Simulation summary

formula  symmetry  case  functional  result  measured
1T-ZrTe₂  P-3m1  point defect Cr_Zr, sublattice concentration 1/9  r2SCAN+rVV10  lattice constant a 3.973 Å; unit-cell parameter c 6.698 Å; average distance from the impurity site to the 6 nearest atoms 2.793 Å; relative change in volume per atom -0.932 %  -
cubic CaF₂  -  point defect Nb_Ca, sublattice concentration 1/8  DFT (r2SCAN)  lattice constant a 5.419 Å; average distance from the impurity site to the 8 nearest atoms 2.317 Å; relative change in volume per atom -1.089 %  -
w-BN  P63mc  F substituting for N, 1 in 36  DFT (r2SCAN)  lattice constant a 2.546 Å; unit-cell parameter c 4.262 Å; average distance from the impurity site to the 4 nearest atoms 1.837 Å; relative change in volume per atom 1.424 %  -
CdI₂  P-3m1  point defect Se_I (site 2 of 5), sublattice concentration 1/30  r2SCAN+D3(BJ)  lattice constant a 4.258 Å; unit-cell parameter c 34.45 Å; average distance from the impurity site to the 3 nearest atoms 2.728 Å; relative change in volume per atom -0.413 %  -
Cu₄PtTi  F-43m  point defect Pd_Pt, Pd doping level: 12.5%  DFT (r2SCAN)  lattice constant a 6.722 Å; average distance from the impurity site to the 16 nearest atoms 2.822 Å; relative change in volume per atom 0.075 %  -
Cu₂BaSi  R-3m  point defect Ni_Cu, sublattice concentration 1/16  DFT (r2SCAN)  lattice constant a 4.161 Å; unit-cell parameter c 16.91 Å; average distance from the impurity site to the 6 nearest atoms 2.424 Å; relative change in volume per atom -0.451 %  -
ordered In₀.₂₅Ga₀.₇₅P₀.₂₅Sb₀.₇₅  R3m  -  DFT (r2SCAN)  lattice constant a 8.572 Å; unit-cell parameter c 10.55 Å  -
Hf₃Si₂  P4/mbm  point defect Zn_Si, sublattice concentration 1/12  DFT (r2SCAN)  lattice constant a 7.034 Å; unit-cell parameter c 3.635 Å; average distance from the impurity site to the 9 nearest atoms 2.760 Å; relative change in volume per atom 0.270 %  -
In₂Si₂P₃Br₃  -  atomically thin sheet  DFT (r2SCAN)  lattice constant a 6.827 Å; vertical distance between the top and bottom atoms 3.999 Å  -
NiAs-type TiSe  P63/mmc  Ge substituting for Ti, 1 in 18  DFT (r2SCAN)  lattice constant a 3.473 Å; unit-cell parameter c 6.731 Å; average distance from the impurity site to the 6 nearest atoms 2.700 Å; relative change in volume per atom 2.474 %  -
InAl4N5  Imm2  -  DFT (r2SCAN)  lattice constant a 3.163 Å; b-axis length 15.95 Å; unit-cell parameter c 4.481 Å  -
CdAg₂SiS₂Se₂  P1  -  hybrid DFT (HSE06)  lattice constant a 5.691 Å; b-axis length 5.694 Å; unit-cell parameter c 7.147 Å; ρ 4.987 g/cm3; average nearest-neighbor distance ⟨d_NN⟩ 2.334 Å; Cd–neighbour distance averaged over the 4 closest atoms 2.633 Å  -
BeZn3Se4  I-42m  -  DFT (r2SCAN)  lattice constant a 5.549 Å; unit-cell parameter c 11.05 Å  -
wurtzite ZnTe  P63mc  Cr substituting for Zn, 1 in 18  DFT (r2SCAN)  lattice constant a 4.311 Å; unit-cell parameter c 7.134 Å; average distance from the impurity site to the 4 nearest atoms 2.706 Å; relative change in volume per atom 0.417 %  -
Al₅Zn₂Sr  Immm  -  DFT (r2SCAN)  lattice constant a 4.189 Å; b-axis length 7.300 Å; unit-cell parameter c 9.994 Å; ρ 3.839 g/cm3; average nearest-neighbor distance ⟨d_NN⟩ 2.624 Å; shortest nearest-neighbor distance 2.527 Å  -
PbTe₂  Pa-3  -  DFT (r2SCAN)  lattice constant a 7.744 Å  -
Fe₂UB₆  Immm  -  DFT-PBEsol  lattice constant a 3.093 Å; b-axis length 6.027 Å; unit-cell parameter c 8.162 Å  a = 3.137, b = 6.181, c = 8.225 Å (single crystal, single-crystal X-ray diffraction, on the paper's own axes)
ilmenite-type ZnSiO3  R-3  Cr substituting for Si, 1 in 8  DFT (r2SCAN)  lattice constant a 4.786 Å; unit-cell parameter c 13.78 Å; average distance from the impurity site to the 6 nearest atoms 1.911 Å; relative change in volume per atom 1.256 %  -
ordered HfAs₀.₅P₀.₅  R3m  -  DFT (r2SCAN)  lattice constant a 3.677 Å; unit-cell parameter c 19.22 Å  -
WSrF₅  C2/c  point defect Mo_W, sublattice concentration 1/4  DFT (r2SCAN)  lattice constant a 9.652 Å; b-axis length 6.996 Å; unit-cell parameter c 7.986 Å; average distance from the impurity site to the 6 nearest atoms 2.060 Å; relative change in volume per atom 3.554 %  -
Pt₆CrV  P4/mmm  point defect Al_Pt (next to 8 Pt and 4 V), sublattice concentration 1/24  DFT-PBEsol  lattice constant a 3.876 Å; unit-cell parameter c 7.695 Å; average distance from the impurity site to the 12 nearest atoms 2.706 Å; relative change in volume per atom -0.019 %  -
Al6C3N2  R-3m  Cd substituting for Al (next to 1 C and 3 N), 1 in 18  DFT (r2SCAN)  lattice constant a 3.279 Å; unit-cell parameter c 40.67 Å; average distance from the impurity site to the 4 nearest atoms 2.279 Å; relative change in volume per atom 2.435 %  -
NbO  Pm-3m  -  DFT (r2SCAN)  lattice constant a 4.217 Å  a = 4.2 Å (NaCl type with ordered vacancies, at 1:1 composition, vacancies on both sublattices)
CuY₂As₂  P6₃/mmc  -  DFT (r2SCAN)  lattice constant a 4.102 Å; unit-cell parameter c 14.40 Å  -